Calculated properties

Task: estimate the r2SCAN meta-GGA result for Ca2Pd3Al5 (space group Ibam).
Answer: D(E_F) 0.41 per eV per atom

Q: What does r2SCAN meta-GGA give for Hf2NbAg (space group P4/mmm)?
A: The D(E_F) is 0.90 per eV per atom.

Task: estimate the r2SCAN meta-GGA result for La2Pd3ZnAl4 (space group P-4m2).
Answer: heat of formation -0.8 eV/atom

Q: What does r²SCAN+rVV10 give for Li(NH3)BH4 (space group Pnma)?
A: The effective hole mass parallel to b is 3.7 m0, the m_h* (∥ a) is 4.0 m0 and the hole effective mass along the c axis is 7.8 m0.

Task: estimate the r²SCAN shifted to the HSE06 gap result for K3LiSiO4 (space group P21/c).
Answer: direct absorption edge (α = 1 μm⁻¹) 6.36 eV, theoretical absorption onset energy minus bandgap 0.83 eV, direct absorption edge (α = 10 μm⁻¹) 6.96 eV, α_direct at λ = 589 nm 0.00 per μm and ideal solar cell efficiency η (thickness L = 0.5 μm, direct absorption) 0.0 %

Q: What does r2SCAN meta-GGA give for ZrCoGe (space group Pnma)?
A: The Curie-Weiss temperature θ_CW is 269 K.

Task: estimate the r2SCAN meta-GGA result for SrGa4O7 (space group C2/c).
Answer: hole effective mass along the c axis 0.97 m0

Q: What does r2SCAN meta-GGA give for MnCo3 (space group P4/mmm)?
A: The net magnetization is 2.3 μB per atom.
Measurements on Co0.75Mn0.25 (alloy, Fm-3m) find a saturation moment per atom of 0.5 μB (magnetisation).

Task: estimate the r2SCAN meta-GGA result for HoCoSi (space group Pnma).
Answer: largest local spin moment inside an atomic sphere, neglecting 4f moments 0.99 μB, avg. spin splitting (VBM − 1 eV to VBM) 0.046 eV, average spin splitting in the lowest 1 eV of unoccupied states 0.068 eV, maximum spin polarisation of the current 16 % and E(best non-AM order) − E(best AM order) 18 meV per magnetic atom

Q: What does r2SCAN meta-GGA give for RaHg4 (space group I4/mmm)?
A: The atomic volume is 30 Å³/atom.

Task: estimate the r²SCAN+rVV10 result for NaAgPo (space group P4/nmm).
Answer: density of states at the Fermi level with spin-orbit coupling 0.00 per eV per atom

Q: What does r²SCAN+U shifted to the HSE06 gap give for Sr2MnHfO6 (space group Fm-3m)?
A: The n_∞ is 2.16, the high-frequency dielectric constant ε_∞ is 4.68, the index of refraction n for 589 nm light is 2.24, the Abbe number is 20, the direct absorption edge (α = 1 μm⁻¹) is 3.90 eV and the theoretical absorption onset energy minus bandgap is 0.44 eV.

Q: What does r2SCAN meta-GGA give for Ti2ZnAl3 (space group Cmmm)?
A: The bulk modulus is 117 GPa.

Task: estimate the r²SCAN+rVV10 result for CsNaCeS3 (space group P21/m).
Answer: atomic volume 30 Å³/atom

Q: What does r²SCAN+rVV10 give for Pb2IrBr8 (space group P-1)?
A: The effective mass of holes at 17° to the b-axis is 2.1 m0, the m_h* (12° from a) is 4.4 m0 and the m_h at 21° to the (001) plane normal is 6.3 m0.

Task: estimate the r2SCAN meta-GGA result for V4Ga2CN (space group P-3m1) (remark: metallic, and in good metals electrons carry most of the heat).
Answer: electronic thermal conductivity LσT at 300 K (Wiedemann–Franz) 31 W/(m K), bulk modulus divided by modulus of rigidity 1.53, longitudinal speed of sound 7.39 km s⁻¹, shear sound velocity 4.36 km s⁻¹, Debye velocity 4.83 km s⁻¹, T_D 635 K and amorphous limit of the lattice thermal conductivity 1.7 W/(m K)